trititanium aluminide (Ti₃Al) (P6₃/mmc, No. 194) (at 1.5 GPa) was studied in DFT (LDA), where its volume equals 15.4 Å³ per atom. When Ti3Al (P63/mmc) at ambient pressure is measured, the volume is 16.72 Å³/atom (300 K, diffraction).
Within DFT (PBE), Sc3In (Pm-3m) is found to have a volume of 23.1 Å³ per atom. As measured, Sc3In (P63/mmc) has a volume of 23.13 Å³/atom (diffraction).